Calculated properties

[PBE] Li4C2S5O (space group No. 1): orientationally averaged effective hole mass (harmonic average) = 1.893 m_0
[RPBE] Al3PAs2 (space group No. 156), neutral vacancy on the As sublattice (site 1 of 2), 54-atom cell: maximum site-projected spin moment = 0.059 Bohr magnetons
[HSE06@PBE] diamond cubic Si (1 1 1) (space group No. 227), 15.7 Å film, hydrogen-capped: ionisation energy = 5.1 eV
[LDA (VWN)] rock-salt AlAs (space group Fm-3m): DOS near E_F (about ±0.4 eV) = 0.379 states/eV per atom
[PBEsol] ordered CsI0.25Br0.75 (space group No. 221): Hill shear modulus = 5.31 GPa, modulus of elasticity (Hill average) = 13.83 GPa, formation energy referenced to the Fm-3m phases of CsI and CsBr = 12.35 meV per atom, Poisson's ratio (Voigt–Reuss–Hill average) = 0.303, longitudinal sound velocity v_l (polycrystalline) = 2.227 km/s, isotropic aggregate V_S = 1.185 km/s
[SCAN] PbF4 (space group No. 139): average electron effective mass = 0.65 m_0
[PBEsol] WReO6 (space group P4/mmm), neutral H interstitial, 32-atom cell, from the pure elements: ΔE_f = 1.4 eV
[vdW-DF2] Mn2CoPd (space group No. 123): net magnetization = 2.3 μB/atom
[PBEsol] LiNiP2O7 (space group No. 5), neutral vacancy on the O sublattice (site 2 of 4), 33-atom cell: DOS near E_F (about ±0.4 eV) = 0.389 states/eV per atom, DOS spin polarization near E_F = -48.70 %, total spin moment m_s of the cell = 4.668 Bohr magnetons, maximum site-projected spin moment = 1.668 Bohr magnetons
[PBE] TiReSi (space group P-62m), (10-10) surface, 19.7 Å film: mean nearest-neighbour (NN) spacing = 2.506 Å, distance between the top and bottom atomic planes of the slab = 17.90 Å, minimum atomic pair distance r_min = 2.409 Å
[r²SCAN] Si7C3Ge4 (space group R3m), neutral Si vacancy (site 4 of 7), 42-atom cell, from the pure elements (remark: doubtful: it includes the strain energy of another functional's geometry): ΔE_f = 1.1 eV
[r²SCAN] calcite-type GaBO3, neutral vacancy on the Ga sublattice, 40-atom cell: total spin moment m_s of the cell = 3 Bohr magnetons, maximum site-projected spin moment = 0.227 Bohr magnetons
[vdW-DF-cx] InTaS2Se2 (space group No. 6), two-dimensional crystal, 1 layer (remark: doubtful): ionisation energy = 5.8 eV
[PBEsol] Ti3O2 (10-11) (space group No. 167), 8.4 Å film: surface energy γ = 2.0 J/m²
[PBEsol] ordered Hf0.5Ti0.5O2 (space group No. 26), Nb atom occupying a Hf lattice site, 1 in 4 (remark: doubtful: the moment doesn't fit the electron count, so bands are partly filled on this k-mesh): total spin moment m_s of the cell = 0.671 Bohr magnetons, maximum site-projected spin moment = 0.153 Bohr magnetons
[SevenNet-0 (machine-learned potential)] SnO2 (space group No. 154): heat of formation = -1.4 eV atom⁻¹ [observed: SnO2 (rutile, P42/mnm): formation enthalpy -138.8 kcal/mol]
[WC] Ti3CN2 (0 0 1) (space group No. 71), 9.0 Å film (remark: doubtful: it includes the strain energy of another functional's geometry): surface energy γ = 3.1 J/m²
[PBE] C15 CaPt2, Sc atom occupying a Ca lattice site, 1 in 8: DOS near E_F (about ±0.4 eV) = 0.642 states/eV per atom
[PBEsol] L10 NiFe (space group P4/mmm), (110) surface, 5.2 Å film: E_vac − E_F = 4.8 eV
[PBEsol] SiGe2N4 (space group P21/m), (010) surface, 6.0 Å film: ionisation energy = 6.2 eV
[LAK] CdPtF6 (space group No. 148), In atom occupying a Cd lattice site, 1 in 4 (remark: doubtful): total spin moment m_s of the cell = 1 Bohr magnetons
[LDA] BiSb3SSe5 (space group No. 8) (remark: doubtful: the gap is so narrow that the bands may be inverted): average electron effective mass = 0.13 m_0
[PBEsol] Al2O3 (11-20) (space group No. 160), 7.5 Å film: calculated band gap = 3.2 eV [observed: bulk Al2O3 (phase not stated): band gap 9.0 eV]
[r²SCAN] MgGe2O5 (space group No. 63): bulk elastic modulus = 188 GPa
[PET-OMAD-S (machine-learned potential)] Ge2S3Se, As substituting for Se in a sheet, 1 in 6: substitutional energy = 1.3 eV
[PBEsol] TiGeO4 (0 1 0) (space group No. 65), 12.9 Å film: ionisation energy = 7.8 eV
[PBEsol] Mn4Co2CuAuAl8 (space group Fmmm): V/N = 13 A^3/atom
[revTPSS] InGaNSb (space group R3m): DOS near E_F (about ±0.4 eV) = 0.233 states/eV per atom
[LDA] zinc-blende GaP: V/N = 20 A^3/atom [observed: volume 20.24 Å³/atom (diffraction)]
[PBEsol] CrCo2Si (space group No. 225), Nb atom occupying a Cr lattice site, 1 in 8: DOS near E_F (about ±0.4 eV) = 0.687 states/eV per atom, DOS spin polarization near E_F = 61.89 %, total spin moment m_s of the cell = 31 Bohr magnetons, maximum site-projected spin moment = 1.986 Bohr magnetons
[PET-MAD-S 1.6 (machine-learned potential)] Mg2CdC3N6 (space group No. 12): heat of formation = -0.6 eV atom⁻¹
[PBE] In3AlGa2P2As4 (space group No. 21) (remark: doubtful: the gap is so narrow that the bands may be inverted): orientationally averaged effective hole mass (harmonic average) = 0.061 m_0